formula & symmetry & case & functional & result & experimental value \\
\hline
Li5Mg & P-6m2 & - & DFT (PBEsol) & unit-cell edge length a 3.078 Å; c lattice constant 15.08 Å; theoretical density 0.792 g cm⁻³; mean nearest-neighbour distance 3.069 Å; min. internuclear distance 3.066 Å & - \\
HfO2 & Pca21 & - & DFT (PBE) & unit-cell edge length a 5.267 Å; lattice parameter b 5.048 Å; c lattice constant 5.079 Å & - \\
delafossite CuInO2 & - & - & DFT (PBEsol) & unit-cell edge length a 3.310 Å; c lattice constant 17.31 Å; theoretical density 6.381 g cm⁻³; mean nearest-neighbour distance 1.915 Å; mean interatomic distance between indium and its 6 nearest neighbouring atoms 2.185 Å & a = 3.29, c = 17.39 Å (3-layer polytype, powder) \\
δ-tungsten mononitride & P-6m2 & O_N defect, 1 of 18 replaced & DFT (PBEsol) & unit-cell edge length a 2.847 Å; c lattice constant 2.912 Å; average bond length at the dopant site (6 nearest neighbors) 2.307 Å; relative change in volume per atom 1.146 % & - \\
wilkmanite (trinickel tetraselenide) & C2/m & - & DFT (r2SCAN) & unit-cell edge length a 12.08 Å; lattice parameter b 3.625 Å; c lattice constant 6.145 Å; theoretical density 7.021 g cm⁻³; mean nearest-neighbour distance 2.412 Å; conventional unit cell angle β 120.1 degrees & a = 12.15 Å (powder, diffraction, on the paper's own axes), density = 6.88 g/cm³ (wilkmanite) \\
wurtzite AlP & P63mc & - & DFT (PBE) & unit-cell edge length a 3.890 Å; c lattice constant 6.386 Å; theoretical density 2.299 g cm⁻³; mean nearest-neighbour distance 2.384 Å; min. internuclear distance 2.384 Å & AlP (cubic, F-43m): density = 2.4 g/cm³ (300 K) \\
monoclinic Sn3Au3CuAg & Pm & Cd_Au defect (site 3 of 3), Cd doping level: 8.33% & DFT (PBE) & unit-cell edge length a 5.540 Å; lattice parameter b 4.387 Å; c lattice constant 7.284 Å; average bond length at the dopant site (8 nearest neighbors) 2.910 Å; relative change in volume per atom 0.620 % & - \\
fcc nickel & - & Cu_Ni defect, 1 of 27 replaced & DFT (LDA) & unit-cell edge length a 3.428 Å; average bond length at the dopant site (12 nearest neighbors) 2.432 Å; relative change in volume per atom 0.278 % & - \\
monoclinic ordered Mg0.25Zn0.75O & Pm & Ga_Zn defect (site 2 of 3), 1 of 12 replaced & DFT (PBEsol) & unit-cell edge length a 5.203 Å; lattice parameter b 3.256 Å; c lattice constant 5.621 Å; average bond length at the dopant site (4 nearest neighbors) 1.884 Å; relative change in volume per atom 0.836 % & - \\
rhombohedral Ga3AuZrHf & R3m & Sn_Ga defect, 1 of 12 replaced & DFT (PBE) & unit-cell edge length a 5.360 Å; c lattice constant 13.06 Å; average bond length at the dopant site (6 nearest neighbors) 2.783 Å; relative change in volume per atom 1.872 % & - \\
tetragonal Au2Mn & I4/mmm & - & DFT (PBEsol) & unit-cell edge length a 3.334 Å; c lattice constant 8.631 Å; theoretical density 15.54 g cm⁻³; mean nearest-neighbour distance 2.736 Å; min. internuclear distance 2.736 Å & a = 3.37 Å, density = 15.33 g/cm³ (body-centred tetragonal, powder, Debye-Scherrer X-ray diffraction) \\
trigonal ordered MoS1.75Se0.25 & P3m1 & - & r2SCAN+D3(BJ) & unit-cell edge length a 3.185 Å; c lattice constant 24.82 Å & - \\